First-principles data

1. ZnTi2N (#166): HSE12s calculated band gap 0.0 eV
2. AlTi2HfC4 (#47), lattice fixed to that of HfZr2AlC4: hybrid DFT (HSE06) calculated band gap 0.0 eV
3. MgIn2GeN4 (I-42m): HSE12 calculated band gap 2.4 eV
4. LiCu (#221): BEEF-vdW calculated band gap 0.0 eV
5. MoZrN2 (#149), lattice fixed to that of TiMoN2: r²SCAN-L calculated band gap 0.0 eV
6. CsSr2NaCl6 (#146), lattice fixed to that of NaSr2TlCl6: DD-r²SCANH calculated band gap 8.6 eV
7. δ1-molybdenum mononitride, shear strain of +1.5% between the [1-100] and [11-20] directions: SCAN+rVV10 calculated band gap 0.0 eV [experiment: unstrained MoN (P63mc): band gap 0 eV (a metal, no gap)]
8. Ga4Te3Se3 (#1): HISS calculated band gap 2.4 eV
9. chalcopyrite zinc tin nitride, pressure: 7.5 GPa: evGW0@r²SCAN calculated band gap 1.1 eV
10. NiCoLaAs2 (#22): hybrid DFT (HSE06) calculated band gap 0.0 eV
11. Mg2BN2Cl (#15), lattice fixed to that of Mg2BN2Br: B3LYP calculated band gap 4.9 eV
12. Ag2GeSSe2 (#36): hybrid DFT (HSE06) calculated band gap 1.1 eV
13. SnPt (#198): hybrid DFT (HSE06) calculated band gap 0.0 eV [experiment: SnPt (B8_1, P63/mmc): band gap 0 eV (a metal, no gap)]
14. MgScTa (P3m1): hybrid DFT (HSE06) calculated band gap 0.0 eV
15. silver aluminum ditelluride (AgAlTe2) (#115): hybrid DFT (HSE06) calculated band gap 1.4 eV [experiment: AgAlTe2 (I-42d): band gap 2.3 eV]
16. rhombohedral graphite (C) (R-3m), -2% uniaxial strain along [11-20]: DFT (LDA) calculated band gap 0.0 eV [experiment: unstrained C (phase not stated): band gap 5.5 eV (293 K, insulating carbon)]